B3PW91 gives FrK2NbO4 in I-42m (+4.5% shear strain between [110] and [001]) a calculated Eg (direct) of 5.500 eV.

DD-r2SCANH predicts that Li3NbO4 in I-42m has a calculated energy band gap of 8.67 eV.

HSE06 predicts that CoNb2O6 in C2/m has an average of the 2 shortest interatomic distances from the Co site of 1.997 Å.

PBEsol predicts that PbTiH4 in R-3m has a density of states N(E) averaged over approximately EF ± 0.2 eV of 0.305 states/eV per atom.

PBEsol gives TiFe4Ir in F-43m (-2.4% [001] uniaxial strain) a volume per atom of 11.8 Å^3/atom.

HSE06 gives B1 YN (-1% [001] uniaxial strain) a calculated Eg (direct) of 1.496 eV, an energy relative to the unstrained structure of 1.410 meV per atom and a uniaxial normal stress (compression negative) of -3.162 GPa. Measurements on unstrained YN (Fm-3m) find a smallest direct gap of 1.45 eV (powder, optical absorption edge).

PBEsol predicts that RuAsSe in P2_1 has a lowest optical phonon frequency at Γ (imaginary shown as negative) of 114.7 cm^-1.

r2SCAN predicts that Hg2Mg3SSe4 in R3m (+2.4% uniaxial strain along [0001], other dimensions held) has an energy relative to the unstrained structure of 3.887 meV per atom and a uniaxial normal stress (compression negative) of 1.968 GPa.

MACE-MPA-0 (machine-learned potential) gives Ti6C3S2 in C2/m (-2% isotropic strain within the (100) plane) an energy relative to the unstrained structure of 9.272 meV per atom and an average in-plane stress (tensile positive) of -5.902 GPa.

optB88-vdW gives BeCd3S2Te2 in R3m (remark: doubtful: the gap is so narrow that the bands may be crossed or inverted) a calculated energy band gap of 0.03 eV.

PBEsol+D3 gives BI3 in P63/m (at 8 GPa) a volume per atom of 25.9 Å^3/atom.

RPA@r2SCAN gives TiRu4NiAl2 in R-3m a heat of formation of -0.50 eV/atom.

B3LYP gives Mg3Hg5S7Se in P3m1 (at the lattice parameters of Cd3Hg5S7Se) a calculated Eg (direct) of 0.781 eV.

HSE06 gives Ti6CSe2 in C2/m a calculated energy band gap of 0.00 eV.

HSE06 predicts that In5Ga2AlN8 in P3m1 (+2.25% shear, axes [1-100] and [11-20]) has a calculated energy band gap of 1.23 eV.

rMS-RPBEl gives Pt2Al in Pmma (-2% isotropic strain within the (100) plane) a density of states N(E) averaged over approximately EF ± 0.4 eV of 0.239 states/eV per atom.

r2SCAN gives InGe2Te3 in Immm (+3% biaxial strain in the (001) plane) a density of states N(E) averaged over approximately EF ± 0.2 eV of 0.386 states/eV per atom and an average in-plane stress (tensile positive) of 2.469 GPa.

SevenNet-0 (machine-learned potential) predicts that Mo10CuNiAl4 in I-42m has a polycrystalline shear modulus in the Voigt-Reuss-Hill approximation of 71.19 GPa, a Hill Young's modulus EH of 192.1 GPa, an elastic stiffness coefficient c11 of 297.3 GPa, an elastic stiffness coefficient c12 of 205.1 GPa, an elastic stiffness coefficient c13 of 130.2 GPa and an elastic stiffness coefficient c33 of 387.9 GPa.

PBEsol predicts that Al13P2 in R-3m has a volume per atom of 24.3 Å^3/atom.

LDA+U predicts that MnIn2S2Se2 in C2 (magnetic ordering: 120° spiral) has a net magnetic moment μ of 0.00 μB/atom.

PBEsol predicts that Co7RhNi2 in P3m1 has a net magnetic moment μ of 1.32 μB/atom.

PBEsol predicts that La2CuO4 in Cmce (+3% [010] uniaxial strain) has a calculated energy band gap of 0.00 eV.

MEAM (force field) gives Rh in R-3m (under an applied pressure of 6 GPa) a volume per atom of 13.4 Å^3/atom. When Rh (Fm-3m) at ambient pressure is measured, the volume is 13.75 Å³/atom (diffraction).

r2SCAN gives Cu2Sb-type MnAlGe (-1% [100] uniaxial strain) a density of states N(E) averaged over approximately EF ± 0.2 eV of 0.324 states/eV per atom, a spin polarization near the Fermi level of 46.67 % and a largest atomic spin magnetic moment of 2.576 μB. Measurements on unstrained MnAlGe (Cu2Sb type, P4/nmm) find an ordered moment of 1.7 μB (for Mn, M(I) site).